Simulation summary

We ran r²SCAN with spin-orbit coupling on SrSn2Sb2 [R-3m] (temperature: 300, doping: 20) and found that its transport effective mass of electrons for n = 10²⁰ cm⁻³ at 300 K is 0.23 mₑ, its maximum n-type power factor at 300 K (τ = 10 fs) is 19.3 μW/(cm K²), its peak thermoelectric power factor (PF) for electrons along the most favorable axis at 300 K with a constant relaxation time of 10 fs is 25.0 μW/(cm K²) and its transport effective mass of holes for p = 10²⁰ cm⁻³ at 300 K is 0.28 mₑ. We ran r2SCAN on CaLa2Ru [Pnma] and found that its total magnetic moment per atom is 0.00 Bohr magnetons per atom. When Rb2Cu3GaTe4 [C222] is calculated with HSEsol, the total magnetic moment per atom is 0.00 Bohr magnetons per atom. We ran HSE06 on rhombohedral BiSbTe3 [R3m] and found that its theoretical minimum direct band gap is 0.64 eV. We ran r²SCAN+U+rVV10 on triclinic NiVO(OH)4·H2O [P1] and found that its enthalpy of formation is -1.40 eV atom⁻¹. We ran DD-r²SCANH on H2O [P41212] and found that its difference between the lowest direct and fundamental band gaps (E_dir − E_g) in DD-r2SCANH is 0.00 eV. When orthorhombic Gd2Ru2In [Immm] is calculated with r2SCAN, the volumetric mass density is 9.64 g/cm3, the atomisation energy per atom is 4.98 eV atom⁻¹ and the electronic density of states at the Fermi level N(E_F) is 0.68 per eV per atom. When tetragonal potassium lanthanum tungstate (KLaW2O8) [I-4] is calculated with HSE06, the theoretical minimum direct band gap is 5.72 eV. We ran r²SCAN+rVV10 on rhombohedral TaNSe [R-3m] and found that its average volume per atom is 16.5 A^3/atom. We ran PBE force theorem, Monte Carlo on cubic Mn2ZnPo4 [Fd-3m] (transition: Curie) and found that its Curie temperature from the magnetic force theorem is 267 K. We ran r2SCAN on rhombohedral Ba3Dy4O9 [R3] and found that its average volume per atom is 17.0 A^3/atom. When it is measured, the volume is 17.13 Å³/atom (diffraction). We ran r²SCAN+rVV10 on trigonal Lu2NBr2 [P-3m1] and found that its ħω_p (minimum over directions) is 0.75 eV, its ω_p (maximum over directions) is 4.12 eV, its root mean square Fermi velocity is 5.96 10⁵ m/s, its bulk resistivity times mean free path, ρ_0λ is 26.2 10⁻¹⁶ Ω m², its ρλ figure of merit along the optimum axis is 17.9 10⁻¹⁶ Ω m² and its product of bulk resistivity and mean free path along the least favourable axis is 433.1 10⁻¹⁶ Ω m². When tetragonal MnInSn [P4/nmm] is calculated with PBE, the enthalpy of formation is 0.10 eV atom⁻¹. We ran PBE on Gd2O3 [Pnma] and found that its total magnetic moment per atom is 0.00 Bohr magnetons per atom. When tetragonal SrCaAs [I4/mmm] is calculated with r²SCANh, the enthalpy of formation is -1.17 eV atom⁻¹. We ran r2SCAN on HfZrPd [P4/nmm] and found that its bulk modulus B_0 is 137 GPa.